DFT results

Crystal, Symmetry, System, Theory, Remark, Result, experiment
monoclinic In5Pt2Ti4, P2/m, at the lattice parameters of Hf4Pt2In5, vdW-DF2, -, density of states within about 0.4 eV of the Fermi level 0.913 states/eV per atom, -
monoclinic Sn6S5, C2/m, -, r2SCAN meta-GGA, -, density of states within about 0.4 eV of the Fermi level 0.265 states/eV per atom, -
tetragonal Au12MoCr2, I4/m, -, MVS, -, density of states within about 0.4 eV of the Fermi level 0.466 states/eV per atom; spin polarisation near the Fermi level 37.50 %; largest spin moment on one atom 3.869 μB, -
Ir2CoPt, P4mm, spins up-down-up-down, DFT (PBEsol), -, density of states within about 0.4 eV of the Fermi level 1.393 states/eV per atom; largest spin moment on one atom 0.839 μB, -
hexagonal Co6HfGe6, P6/mmm, -, DFT (PBEsol), -, density of states within about 0.4 eV of the Fermi level 0.696 states/eV per atom, -
trigonal Ge7SiC4, P3m1, -, DFT-LDA, -, density of states within about 0.4 eV of the Fermi level 0.182 states/eV per atom, -
trigonal ReMoS4, P-3m1, at 1.5 GPa, rev-vdW-DF2, -, density of states within about 0.4 eV of the Fermi level 0.548 states/eV per atom, -
trigonal Pt5Se6Te4, P-3m1, -, rVV10, -, density of states within about 0.4 eV of the Fermi level 0.395 states/eV per atom; shear modulus (Hill average) 30.77 GPa; Young's modulus (Hill average) 78.27 GPa; elastic constant C11 148.9 GPa; elastic constant C12 51.66 GPa; elastic constant C13 37.89 GPa, -
NbMo2O6, P42/mnm, -, r2SCAN meta-GGA, -, density of states within about 0.4 eV of the Fermi level 0.336 states/eV per atom, -
C18H12N2Se2, P-1, -, HSE06+D3(BJ), -, density of states within about 0.4 eV of the Fermi level 0.052 states/eV per atom, -
MgCdRh8Zn4Ge2, I4/mmm, -, HSE06 hybrid DFT, -, density of states within about 0.4 eV of the Fermi level 0.255 states/eV per atom, -
lacunar spinel GaNb4S8, -, at 4 GPa, GFN1-xTB (tight binding), -, density of states within about 0.4 eV of the Fermi level 0.845 states/eV per atom, -
rhombohedral Ti3Y5N8, R-3m, at the lattice parameters of Y5Zr3N8, r2SCAN meta-GGA, -, density of states within about 0.4 eV of the Fermi level 0.323 states/eV per atom, -
TiSiGe, P2/c, -4.5% biaxial strain in the (010) plane, DFT (PBEsol), -, "density of states within about 0.4 eV of the Fermi level 0.384 states/eV per atom; energy relative to the unstrained cell 67.13 meV/atom; mean in-plane stress, positive in tension -18.00 GPa", -
orthorhombic Ni2Mg, Pnma, at the lattice parameters of MgPd2, r2SCAN meta-GGA, -, density of states within about 0.4 eV of the Fermi level 0.965 states/eV per atom; spin polarisation near the Fermi level -54.42 %; largest spin moment on one atom 0.632 μB, -
monoclinic ReTi4Se8, C2/m, -, DFT (PBEsol), -, density of states within about 0.4 eV of the Fermi level 0.629 states/eV per atom, -
orthorhombic Ni4Co5WMo2, Pmm2, at 4 GPa, MS2, -, density of states within about 0.4 eV of the Fermi level 1.152 states/eV per atom, -
tetragonal AgMn3Ti8, P4/mmm, -, SCAN+rVV10, -, density of states within about 0.4 eV of the Fermi level 1.031 states/eV per atom, -
trigonal TiZr3Sb2As2, P-3m1, "P3m1-type order, 5% pairs of dissimilar atoms", r2SCAN meta-GGA, doubtful: a label or description may not fit the structure that was computed, density of states within about 0.4 eV of the Fermi level 0.371 states/eV per atom; energy relative to the P3m1 order with 20% unlike pairs 2.386 meV/atom, -
orthorhombic NiCoTa4, Cmme, -, HSE06 hybrid DFT, -, density of states within about 0.4 eV of the Fermi level 0.615 states/eV per atom, -
monoclinic PtSnTi2S8, P2/m, "(001) plane strained biaxially by +1%, remaining dimensions unchanged", rev-vdW-DF2, -, "density of states within about 0.4 eV of the Fermi level 0.250 states/eV per atom; energy relative to the unstrained cell 1.664 meV/atom; mean in-plane stress, positive in tension 1.542 GPa", -
rhombohedral SnCdMg3O6, R3m, -, DFT-LDA, -, density of states within about 0.4 eV of the Fermi level 0.287 states/eV per atom, -
perovskite lutetium nickelate, Pnma, -, r2SCAN meta-GGA, -, density of states within about 0.4 eV of the Fermi level 0.136 states/eV per atom; spin polarisation near the Fermi level 98.85 %; largest spin moment on one atom 0.958 μB, "ordered moment = 1.4 μB (for Ni, the larger of two Ni sites' moments, at 2 K, by neutron diffraction, on a powder)"
orthorhombic V4Ag3CuO12, Immm, "(001) plane strained biaxially by +3%, remaining dimensions unchanged", r2SCAN meta-GGA, "doubtful: the average over energy may be far from the value at the Fermi level itself, and can even change the other way", density of states within about 0.4 eV of the Fermi level 0.375 states/eV per atom, -